{"compound": "monoclinic Al5 In1 Se3 Te3", "space_group": "#8", "method": "r²SCAN+D3(BJ)", "directionally averaged hole effective mass (harmonic mean) [m0]": 0.787}
{"compound": "monoclinic Al2 As3 In1", "space_group": "#9", "system": "lead atom occupying an indium lattice site, 1 of 8 replaced", "method": "HSE06 hybrid DFT", "remark": "doubtful: it includes the strain energy of another functional's geometry", "substitution energy [eV]": 1.71}
{"compound": "tetragonal In2 Pd3 Zn1", "space_group": "#123", "system": "(1 0 1)-oriented surface, 12.0 Å thin film", "method": "r2SCAN meta-GGA", "work function [eV]": 4.29}
{"compound": "L21 MnCo2Al", "system": "iron atom occupying a manganese lattice site, 1 of 8 replaced", "method": "r2SCAN meta-GGA", "electronic density of states near the Fermi level (within about 0.4 eV) [states/eV per atom]": 0.680, "DOS spin polarization near EF [%]": 18.62, "cell spin magnetic moment [μ_B]": 34.04, "largest on-site spin moment [μ_B]": 2.955}
{"compound": "Nb5Cu", "space_group": "P4/mmm", "system": "(110) surface, 9.3 Å film", "method": "r2SCAN meta-GGA", "surface energy [J/m2]": 2.27}
{"compound": "tetragonal Ga2 N1 Y4", "space_group": "#139", "method": "r2SCAN meta-GGA", "formation energy from the elements [eV per atom]": -0.97}
{"compound": "orthorhombic Ni1 Pt2 Ta1", "space_group": "#59", "system": "(1 0 0)-oriented surface, 6.6 Å thin film", "method": "SG4", "remark": "doubtful: it includes the strain energy of another functional's geometry", "surface energy [J/m2]": 2.38}
{"compound": "Zr3Ti3CoSe2", "space_group": "P-62m", "method": "HSEsol", "elastic constant C33 [GPa]": 263.4, "elastic constant C44 [GPa]": 114.3, "ν_VRH": 0.252}
{"compound": "orthorhombic C4 O1 Ti5", "space_group": "#71", "system": "(0 1 0)-oriented surface, 8.5 Å thin film", "method": "BEEF-vdW", "work function [eV]": 3.79}
{"compound": "rhombohedral Ga1 In1 O4 Zn1", "space_group": "#160", "system": "rhenium atom occupying a zinc lattice site, 1 of 4 replaced", "method": "HSE06 hybrid DFT", "remark": "doubtful: it includes the strain energy of another functional's geometry", "substitution energy [eV]": 5.34}
{"compound": "TlHBr2", "system": "(100) film, about 7 Å thick (on the ordered crystal's own axes), with I for the outermost Br", "method": "DFT-LDA", "electron affinity (EA) [eV]": 3.60}
{"compound": "anhydrous phase B-type Mg14Ge5O24", "system": "neutral magnesium vacancy (site 6 of 6), 86-site supercell", "method": "N12-SX", "theoretical largest energy gap near the Fermi level [eV]": 4.030, "theoretical occupied-unoccupied gap [eV]": 0.893, "cell spin magnetic moment [μ_B]": 2, "largest on-site spin moment [μ_B]": 0.639}
{"compound": "hexagonal P1 Pt1 Y1", "space_group": "#187", "system": "hafnium atom occupying an yttrium lattice site, 1 of 12 replaced", "method": "rMS-RPBEl", "substitution energy [eV]": 1.21}
{"compound": "quadruple perovskite LuFe4Cu3O12", "method": "r2SCAN meta-GGA", "remark": "doubtful", "lattice parameter a [Å]": 7.265, "experiment": "a = 7.303 Å (300 K, diffraction)"}
{"compound": "rhombohedral Al3 Cu2 Ni2", "space_group": "#160", "system": "(11-20)-oriented surface, 6.7 Å thin film", "method": "MS0", "electronic density of states near the Fermi level (within about 0.2 eV) [states/eV per atom]": 0.649}
{"compound": "CoAl5", "space_group": "P3m1", "system": "neutral Al vacancy (site 2 of 10), 48-atom cell", "method": "PBEsol+DMFT", "largest long-lived d-shell local moment in the paramagnetic state [μ_B]": 0.407, "largest instantaneous d-electron local moment [μ_B]": 1.436}